Computed values

When AgCl (Fm-3m) is measured, the electron affinity is 3 eV. We ran PBEsol on the (001) facet of B1 AgCl (10.9 Å thick) and found that its electron affinity is 4.5 eV. When MgF2 (P42/mnm) is measured, the volume is 10.73 Å³/atom (diffraction). When rutile MgF2 (space group P42/mnm, No. 136) is calculated with LAK, the cell volume per atom is 11 Å^3/atom. When the neutral Li_{Te} defect in KLiTe (space group P4/nmm, No. 129) (+1.5% biaxial strain in the (001) plane, 24-atom supercell) is calculated with PBEsol, the total spin magnetic moment of the cell is 1 μ_B and the highest spin magnetic moment among all atomic sites is 0.041 μ_B. When CoIrGa6 (space group Pmn21) is calculated with PBEsol, the formation energy per atom is -0.3 eV atom⁻¹. When a 2D form of BiSbSeTe2 (space group P2/m, No. 10) (2 layers thick) is calculated with MS2, the ionization potential is 4.9 eV. In experiments on CdTe (F-43m), the band gap is 1.45 eV (298 K). When zinc-blende CdTe is calculated with LDA (VWN), the calculated energy gap is 0.5 eV. We ran HSE06 on GaAl3SbAs3 (space group Pm, No. 6) (remark: doubtful: it includes the strain energy of another functional's geometry) and found that its mixing energy relative to GaAl3Sb4 and GaAl3As4 in the Pm structure is 27.40 meV/atom. When the neutral Vac_{H} defect in brucite H2MgO2 (periodic cell with 45 atoms) is calculated with r2SCAN+rVV10, the average outward displacement of the defect's nearest neighbors is 0.057 Å and the maximum host-atom displacement Δr_max is 0.337 Å. Experiment gives bulk CdS (zincblende, F-43m) a band gap of 2.4 eV (300 K, direct). When the (110) surface of zinc-blende CdS (space group F-43m) (14.4 Å film) is calculated with HSE06@PBE, the calculated direct band gap is 2.350 eV. We ran PBE on the Pd_{Co} defect in fluorite-type CoSi2 (1-in-8 replacement) and found that its D(E) averaged from about 0.4 eV below to about 0.4 eV above EF is 0.306 states/eV per atom. When the In_{Sn} defect in romarchite (SnO) (25% In doping) is calculated with PBE+D3(BJ), the D(E) averaged from about 0.4 eV below to about 0.4 eV above EF is 0.171 states/eV per atom. When a 2D form of Bi2Se2Te is calculated with PBE, the electron affinity is 4.9 eV.